Calculated properties

vdW-DF-C09 gives the (010) surface of In2GaP2As [Imm2] (6.1 Å film) a computed minimum direct band gap of 0.898 eV. rev-vdW-DF2 predicts that a two-dimensional (2D) nanosheet of BN [#187] (2 layers) has a computed minimum direct band gap of 4.514 eV. In the lab, BN (hexagonal layered, P63/mmc) shows a smallest direct gap of 6.36 eV (film, 300 K, photocurrent excitation spectroscopy). LDA gives a (001)-oriented surface of Ge-I (8.5 Å film, hydrogen-capped) a computed minimum direct band gap of 1.227 eV. PBE gives the (0001) surface of beta-Si3N4 [P63/m] (7.3 Å film) a computed minimum direct band gap of 1.831 eV. Experiment gives bulk Si3N4 (Fd-3m) a band gap of 5.05 eV. WC predicts that a (11-20)-oriented surface of KO3Br [#160] (14.8 Å film) has a computed minimum direct band gap of 3.867 eV. HSE06@PBE gives a (10-10)-oriented surface of Ga5AlN6 [#157] (14.3 Å film) a computed minimum direct band gap of 3.410 eV. PBE predicts that ordered Si0.5Sn0.5 [#186] (remark: doubtful: the gap is so narrow that the bands may be crossed or inverted) has a computed minimum direct band gap of 0.123 eV. PW91 predicts that a (11-20)-oriented surface of GaVC2 [#186] (5.0 Å film) has a computed minimum direct band gap of 0.494 eV. PBE gives a (001)-oriented surface of CsI3 [#62] (10.1 Å film) a computed minimum direct band gap of 1.936 eV. As measured, bulk CsI3 (Pnma) has a band gap of 1.79 eV (single crystal). PBEsol+D3(BJ) predicts that a (11-20)-oriented surface of ordered Mg0.25Cd0.25Zn0.5O [#156] (5.0 Å film) has a computed minimum direct band gap of 1.644 eV. LDA predicts that a (110)-oriented surface of B2 CsI (9.6 Å film) has a computed minimum direct band gap of 3.250 eV. Experimentally, bulk CsI (Pm-3m) has an optical gap of 5.88 eV (9 K, three-photon spectroscopy). rSCAN predicts that a sheet of InGaSSe [R3m] (1 layer) has a computed minimum direct band gap of 2.391 eV. rev-vdW-DF2 predicts that SnGeSe2 [Pmc21] has a computed minimum direct band gap of 0.908 eV. HSE06@PBE gives a (11-20)-oriented surface of ordered ZnS0.5Se0.5 [#156] (5.9 Å film) a computed minimum direct band gap of 3.454 eV. vdW-DF2 predicts that the (100) surface of HfGeO4 [Cmmm] (12.9 Å film) has a computed minimum direct band gap of 1.052 eV. HSE06@PBE predicts that a (11-20)-oriented film of ordered Ga0.5Al0.5As (about 8 Å thick ({110} on the underlying cubic axes), with P for the outermost As) has a computed minimum direct band gap of 2.138 eV. LDA gives ZrSSe [#156] a computed minimum direct band gap of 1.102 eV. HSE06 predicts that a (110)-oriented surface of In4Se3 [#58] (9.3 Å film) (remark: doubtful: the step to a band edge, which was taken from another method's bands, may not hold here) has a computed minimum direct band gap of 0.582 eV. Measurements on bulk In4Se3 (orthorhombic, Pnnm) find a band gap of 0.64 eV (direct). PBE0@PBE gives a (100)-oriented surface of HfO2 [#12] (18.9 Å film) a computed minimum direct band gap of 6.127 eV. In the lab, bulk HfO2 (monoclinic, P21/c) shows a smallest direct gap of 5.61 eV (powder, 300 K, diffuse reflectance). PBE predicts that a two-dimensional (2D) nanosheet of orthorhombic SnSe [#62] (3 layers) has a computed minimum direct band gap of 0.922 eV. In the lab, bulk SnSe (Pnma) shows a smallest direct gap of 1.3 eV. PBE gives HfSn3O8 [#65] a computed minimum direct band gap of 1.623 eV. LDA (VWN) predicts that a two-dimensional (2D) nanosheet of Janus PtSSe [#156] (2 layers) has a computed minimum direct band gap of 0.839 eV. LDA gives a sheet of Sb2Te3 [R-3m] (2 layers) a computed minimum direct band gap of 0.425 eV. HSE06@PBE predicts that a (100)-oriented surface of Ga3P2As [#119] (5.8 Å film) has a computed minimum direct band gap of 1.418 eV. optB88-vdW predicts that Li3Sb [#225] has a computed minimum direct band gap of 2.453 eV. In the lab, Li3Sb (Fm-3m) shows a smallest direct gap of 3.1 eV (film, optical). HSE06@PBE gives HgTeWO6 [P-421m] a computed minimum direct band gap of 3.958 eV. vdW-DF-cx predicts that a two-dimensional (2D) nanosheet of MoSeTe [#164] (3 layers) has a computed minimum direct band gap of 1.241 eV. HSE06@PBE predicts that the (11-20) surface of MgZnSe2 [P3m1] (10.2 Å film) has a computed minimum direct band gap of 3.270 eV. HSE06 gives a (11-20)-oriented surface of Al2CTe [#160] (5.4 Å film) (remark: doubtful: the step to a band edge, which was taken from another method's bands, may not hold here) a computed minimum direct band gap of 0.838 eV. HSE06@PBE gives GeSiO4 [C2221] a computed minimum direct band gap of 6.124 eV. r2SCAN+rVV10 predicts that a two-dimensional (2D) nanosheet of rhombohedral Bi2Se3 [#166] (2 layers) has a computed minimum direct band gap of 0.722 eV. In experiments on Bi2Se3 (tetradymite-type layered, R-3m), the optical gap is 0.52 eV (few layers, film, 6 layers, optical absorption). WC gives CaZn3O4 [#38] a computed minimum direct band gap of 1.341 eV.